Computed values

Within hybrid DFT (HSE06), trigonal Rb$_{2}$TiSb$_{2}$S$_{6}$ (space group P-3, No. 147) is found to have a calculated band gap of 1.76 eV.
Measurements on AgInS2 (Pna21) find a band gap of 1.98 eV (300 K, polarized electroreflectance). orthorhombic AgInS$_{2}$ (silver indium sulfide) (space group Pna2$_{1}$, No. 33) was studied in DD-r2SCANH with spin-orbit coupling, where its calculated band gap equals 1.97 eV.
orthorhombic Li$_{3}$Cu$_{2}$Ga$_{5}$Se$_{10}$ (lithium copper gallium selenide) (space group C222, No. 21) was studied in hybrid DFT (HSE06), where its calculated band gap equals 2.18 eV.
Within DD-r2SCANH with spin-orbit coupling, Nowotny–Juza LiMgAs is found to have a calculated band gap of 2.29 eV.
orthorhombic VO (vanadium oxide) (space group Pmmn, No. 59) was studied in DFT-PBE, where its calculated band gap equals 0.54 eV.
Within hybrid DFT (HSE06), monoclinic RbMn$_{3}$O$_{6}$ (rubidium manganese oxide) (space group C2/c, No. 15) is found to have a calculated band gap of 2.36 eV.
Within DFT (r2SCAN), Ca2Pd3Ge (space group R-3m) is found to have a calculated band gap of 0.00 eV.
hexagonal Ra$_{2}$MnReO$_{6}$ (radium manganese rhenium oxide) (space group P-6m2, No. 187) was studied in DFT (r2SCAN), where its calculated band gap equals 0.74 eV.
tetragonal KBr·2H$_{2}$O (space group I-42d, No. 122) was studied in hybrid DFT (HSE06), where its calculated band gap equals 5.66 eV.
trigonal PbCr$_{2}$O$_{8}$ (lead chromium oxide) (space group P-3m1, No. 164) was studied in r2SCAN+rVV10, where its calculated band gap equals 1.86 eV.
Within vdW-DF3-opt2, monoclinic RbInO (rubidium indium oxide) (space group C2/m, No. 12) is found to have a calculated band gap of 0.66 eV.
Within DFT (r2SCAN), Na2C2 (space group P63/mmc) is found to have a calculated band gap of 3.45 eV.
Experiment gives HgI2 (tetragonal, P42/nmc) a band gap of 2.13 eV (298 K). monoclinic HgI$_{2}$ (mercury iodide) (space group C2/m, No. 12) was studied in r2SCAN+D4, where its calculated band gap equals 2.27 eV.
orthorhombic PbAl$_{2}$O$_{4}$ (lead aluminum oxide) (space group Ama2, No. 40) was studied in hybrid DFT (HSE06), where its calculated band gap equals 5.22 eV.
Within GW (G₀W₀@r2SCAN), orthorhombic SrSiF$_{6}$ (space group Cmc2$_{1}$, No. 36) (start: r²SCAN) is found to have a calculated band gap of 12.81 eV.
tetragonal SrYCuH$_{6}$ (strontium yttrium copper hydride) (space group I4mm, No. 107) was studied in r2SCANh, where its calculated band gap equals 0.46 eV.
orthorhombic Mn$_{12}$F$_{23}$ (manganese fluoride) (space group Cmmm, No. 65) was studied in r2SCAN+U+rVV10, where its calculated band gap equals 1.43 eV.
tetragonal ordered K$_{0.5}$Li$_{0.5}$I (space group I-42d, No. 122) was studied in hybrid DFT (HSE06), where its calculated band gap equals 4.42 eV.
When NiNb2O6 (columbite-type orthorhombic, Pbcn) is measured, the band gap is 2.2 eV. tetragonal NiNb$_{2}$O$_{6}$ (nickel niobium oxide) (space group P4$_{2}$/mnm, No. 136) was studied in r2SCAN+U, where its calculated band gap equals 2.63 eV.
tetragonal MgMn$_{3}$Sb$_{2}$ (magnesium manganese antimonide) (space group P4/nmm, No. 129) was studied in DFT (r2SCAN), where its calculated band gap equals 0.00 eV.
Within DFT (r2SCAN), orthorhombic Ti-Pd-Pt-Sn compound Ti$_{3}$PdPt$_{2}$Sn$_{3}$ (space group Imm2, No. 44) is found to have a calculated band gap of 0.84 eV.
MgZnTeSe (space group R3m) was studied in GW (G₀W₀@HSE06), where its calculated band gap equals 3.21 eV.
Within hybrid DFT (HSE06), tetragonal PtGe$_{2}$O$_{6}$ (space group P4$_{2}$/mnm, No. 136) is found to have a calculated band gap of 3.46 eV.
rhombohedral KZnCrO$_{3}$ (potassium zinc chromium oxide) (space group R3m, No. 160) was studied in hybrid DFT (HSE06), where its calculated band gap equals 4.19 eV.
Within hybrid DFT (HSE06), orthorhombic SrAl$_{2}$Se$_{4}$ (strontium aluminum selenide) (space group Ama2, No. 40) is found to have a calculated band gap of 3.87 eV.
Within DD-RSH-CAM, calcite-type AlBO$_{3}$ is found to have a calculated band gap of 10.30 eV.
Within hybrid DFT (HSE06), AgPdO2 (space group P2/m) is found to have a calculated band gap of 1.22 eV.
Within hybrid DFT (HSE06), CsAsF6 (space group R-3) is found to have a calculated band gap of 8.32 eV.
Within hybrid DFT (HSE06), orthorhombic Mg$_{3}$Zn$_{2}$BeN$_{4}$ (magnesium zinc beryllium nitride) (space group I2$_{1}$2$_{1}$2$_{1}$, No. 24) is found to have a calculated band gap of 2.30 eV.
Within hybrid DFT (HSE06), rutile-type BeF$_{2}$ (space group P4$_{2}$/mnm, No. 136) is found to have a calculated band gap of 11.58 eV.
double perovskite Ba2MnWO6 (space group Fm-3m) was studied in r2SCAN+U, where its calculated band gap equals 2.43 eV.
Within hybrid DFT (HSE06), rhombohedral ScAlO$_{3}$ (scandium aluminum oxide) (space group R3c, No. 161) is found to have a calculated band gap of 6.70 eV.